First-principles data

crystal & symmetry & case & experiment & method & remark & result \\
\hline
trigonal ordered MoS₁.₅Te₀.₅ & P3m1 & neutral Mo monovacancy (V(Mo)) (next to 3 S and 3 Te), 24-atom cell & - & r²SCAN+D3(BJ) & - & mean outward NN displacement Δr around the defect -0.045 Å; greatest distance moved by any host atom 0.175 Å \\
ZrS & P4/nmm & (001) surface, 16.1 Å film & - & DFT (LDA) & - & specific surface energy 0.5 J/m² \\
chalcopyrite AgInS2 & I-42d & - & volume = 24.16 Å³/atom (diffraction) & PET-OMAD-S (machine-learned potential) & - & volume per atom 24 Å3/atom \\
(001) orthorhombic MoPt surface & Pmma & 9.8 Å film & - & DFT-PBEsol & - & specific surface energy 2.5 J/m² \\
(101̄0) hexagonal close-packed Pd surface & - & 4.7 Å film & Pd (fcc, Fm-3m): mean surface energy = 2.1 J/m² & revPBE & doubtful: it includes the strain energy of another functional's geometry & specific surface energy 1.1 J/m² \\
Ga6P5As & Cm & neutral Ga vacancy (site 6 of 6), 36-atom cell & - & PBE+D3(BJ) & doubtful & net spin magnetic moment per cell 0.321 μB; highest spin moment of any atom 0.033 μB \\
willemite-II Si3N4 & I-43d & C substituting for N, 1 in 16 & - & DFT-PBE & - & net spin magnetic moment per cell 1 μB; highest spin moment of any atom 0.346 μB \\
trigonal TiS₂ & P3̄m1 & 2D slab, 1 layer & - & DFT (LDA) & - & WF 6.0 eV \\
GaSe & - & sheet & - & DFT-PBEsol & - & ionisation energy 5.9 eV \\
(001) monoclinic ZnSnO₃ surface & C2/m & 17.4 Å film & - & DFT-PBE & doubtful: it includes the strain energy of another functional's geometry & specific surface energy 0.7 J/m² \\
rhombohedral ordered Sc₀.₅Al₀.₅N & R3̄m & Hf at the Sc position (Hf(Sc)), under +2% of biaxial strain in the (0001) plane ({111} on the underlying cubic axes), 1 in 8 & - & PET-MAD-S 1.6 (machine-learned potential) & - & energy of substitution 0.2 eV \\
rhombohedral TiSiC₂ & R3m & neutral native Ti interstitial (Tiᵢ), 28-atom cell, from the pure elements & - & rev-vdW-DF2 & doubtful: it includes the strain energy of another functional's geometry & formation energy E_f 2.0 eV \\
HfNb2VC4 & R3m & (11-20) surface, 6.3 Å film & - & DFT-PBE & - & average nearest-neighbour interatomic distance 2.070 Å; z_max − z_min of the slab's atomic positions 4.821 Å; minimum distance between any two atoms 1.924 Å \\
Sr5CdO6 & Pmmm & - & - & PBE+D3 & doubtful: it includes the strain energy of another functional's geometry & formation energy -2.5 eV atom⁻¹ \\
hexagonal Cs₃K₃ZnSe₄ & P6₃mc & - & - & PET-OMat-S (machine-learned potential) & - & bulk modulus K 16 GPa \\
orthorhombic ordered W₀.₅Mo₀.₅O₃ & Pmc2₁ & - & - & DFT-PBE & - & CBM effective mass 0.79 mₑ \\
monoclinic CsAlS₂ & C2/c & - & - & DFT (LDA) & - & CBM effective mass 0.30 mₑ \\
hexagonal TaPbS₂ & P6₃/mmc & Nb at the Ta position (Nb(Ta)), 25% Nb & - & revPBE & doubtful: differences from other cells or methods may come from unequal k-meshes, smearings or other settings & DOS within ~0.4 eV of EF 0.328 states/eV per atom \\
alpha-GaN & - & neutral F interstitial (Fᵢ), 36-atom cell & - & DFT-PBEsol & - & greatest distance moved by any host atom 0.117 Å \\
(112̄0) NiAs-type NiSb surface & - & 5.9 Å film & - & DFT-PBE & - & WF 4.4 eV \\
Zr2PtSe2S4 & - & sheet & - & SevenNet-0 (machine-learned potential) & - & alloy formation energy referenced to the corresponding Zr₃Se₂S₄ and Pt₃Se₂S₄ sheets 74.55 meV per atom \\
2H-MoSe2 & P63/mmc & neutral H interstitial, 24-atom cell & - & rev-vdW-DF2 & doubtful & net spin magnetic moment per cell 0.221 μB; highest spin moment of any atom 0.047 μB \\
monoclinic SnSSe & Cm & 2D slab, 1 layer & - & PBE+D3(BJ) & doubtful & ionisation energy 6.1 eV \\
cubic ordered HgTe₀.₂₅S₀.₇₅ & P4̄3m & - & - & DFT (r2SCAN) & - & cell parameter a 6.093 Å \\